Calculated properties

HfSiO4 (hafnium silicate) [I41/amd, No. 141] / PBE0 / calculated VBM–CBM gap 8.02 eV; vs measured: HfSiO4 (amorphous): band gap = 6.0 eV
AsF5 (arsenic pentafluoride) [P63/mmc, No. 194] / r2SCAN+D4 / modulus of rigidity (G) 5 GPa / Young's modulus (Y) 14 GPa
lithium niobium boride LiNb2B6 [P6/mmm, No. 191] / r2SCAN+rVV10 / modulus of rigidity (G) 229 GPa / Young's modulus (Y) 524 GPa
PbSb2O6-type manganese antimonate / r2SCAN / E_f -1.65 eV per atom
strontium manganese titanium oxide Sr3MnTi2O9 [P-3m1, No. 164] / r2SCAN+U / atomic volume 11.6 Å³/atom
orthorhombic zinc silicon nitride [Pna21, No. 33], temperature: 300, mass of: Zn, mass: 24.0 / Boltzmann equation in the hybrid HSE06, with Zn's mass set to 24 / direction-averaged lattice thermal conductivity κ_lat at 300 K from the HSE06 phonon BTE with one element's atomic mass altered 81.24 W/m-K / largest eigenvalue of the κl tensor at 300 K (Peierls–Boltzmann equation, HSE06, mass of one species rescaled) 88.52 W/m-K / lowest directional κL at 300 K from the HSE06 phonon Boltzmann transport equation with one element's mass modified 76.11 W/m-K / HSE06 BTE anisotropy factor of κ_lat (max/min over directions) at T = 300 K with the mass of one atomic species changed 1.16 / directionally averaged lattice thermal conductivity of the isotopically pure crystal at 300 K from the Boltzmann transport equation using HSE06, with an altered atomic mass for one element 83.50 W/m-K / average phonon linewidth-to-frequency ratio at 300 K from the HSE06 Boltzmann transport equation with the mass of one element altered 0.48 %
D019 MgCd3 / r2SCAN / net magnetic moment μ 0.00 Bohr magnetons per atom
Ruddlesden-Popper Sr2FeO4 / r2SCAN / ρ 5.37 g cm⁻³ / ΔE vs. competing phases -22 meV/atom / DOS at EF 0.11 per eV per atom
Cd(SH)Br [P63mc] / at 0 K, r2SCAN+rVV10 / largest linear electro-optic coefficient at constant strain 3.84 pm/V / max. n³r^S 26.8 pm/V / clamped n³r/ε in the optimal direction (ε parallel to the applied field) 5.14 pm/V
Au4In3Pb3 intermetallic [P3m1, No. 156] / r2SCAN / modulus of rigidity (G) 18 GPa / Young's modulus (Y) 49 GPa
vanadium oxide V5O12 [P21/c, No. 14] / r2SCAN+U / wavenumber of the softest optical phonon 41 cm⁻¹
scheelite-type YAsO4 [I41/a] / DD-r2SCANH with spin-orbit coupling / calculated VBM–CBM gap 7.56 eV
Ca2GeVO6 [P21/c] / r2SCAN+U / ρ 4.70 g cm⁻³ / ΔE vs. competing phases 60 meV/atom
V3Cr2B6 [Cmmm] / linear response in r2SCAN / total EPC strength 0.39
Cs2TeO4 (cesium tellurate) [Pnma, No. 62], (101) surface plane / r2SCAN+rVV10 / surface energy σ 0.31 J m⁻²
CaSnTeO6 [P312], (11-22) surface / r2SCAN / surface energy σ 1.15 J m⁻²
Mn3Fe [Immm], (112) surface / r2SCAN+rVV10 / vacuum work function 4.73 eV
tungsten molybdenum oxide WMo2O6 [P21/c, No. 14], temperature: 300, mass of: W, mass: 96.0 / Boltzmann equation in r2SCAN, with W's mass set to 96 / average phonon linewidth-to-frequency ratio at 300 K from the r2SCAN Boltzmann transport equation with the mass of one element modified 0.61 % / share of κ_lat due to interband phonon tunnelling at 300 K (r2SCAN, Boltzmann equation, mass substitution on one element) 2.35 % / 4-phonon to total scattering rate ratio τ_4ph⁻¹/τ_tot⁻¹ for heat-carrying modes with one element's mass rescaled (phonon BTE, r2SCAN, 300 K) 1.6 % / mean free path above which phonons carry half of the heat at 300 K (Boltzmann transport equation, r²SCAN, altered mass for one element) 100.7 nm
scandium phosphide Sc7P3 [P63mc, No. 186], (21-30) surface plane / r2SCAN+rVV10 / surface energy σ 1.61 J m⁻²
rhombohedral LaAlO3 [R-3c] / r2SCAN / electronic dielectric permittivity εel (r2SCAN meta-GGA) 4.40; vs measured: electronic permittivity = 4.51 (perovskite, single crystal, FTIR reflectivity with factorized TO-LO fit)
manganese tantalum oxide MnTaO4 [P-1, No. 2] / time-dependent r2SCAN / main EELS peak energy (TDDFT) 25.8 eV
cadmium titanium oxide Cd3Ti2O7 [Cmc21, No. 36] / r2SCAN+rVV10 / net magnetic moment μ 0.00 Bohr magnetons per atom
magnesium cadmium zinc selenide MgCdZn2Se4 [I-42m, No. 121] / r2SCAN / electron Fröhlich coupling constant α 0.50 / Fröhlich polaron binding energy for electrons 15.1 meV / Fröhlich polaron mass for electrons 0.160 m0 / Fröhlich polaron coupling constant αh of valence-band holes 1.11 / large hole polaron binding energy 33.9 meV / average LO phonon energy 30 meV
Co4InO8 [F-43m] / r2SCAN+U (remark: the magnetic order is undecided) / net magnetic moment μ 0.08 Bohr magnetons per atom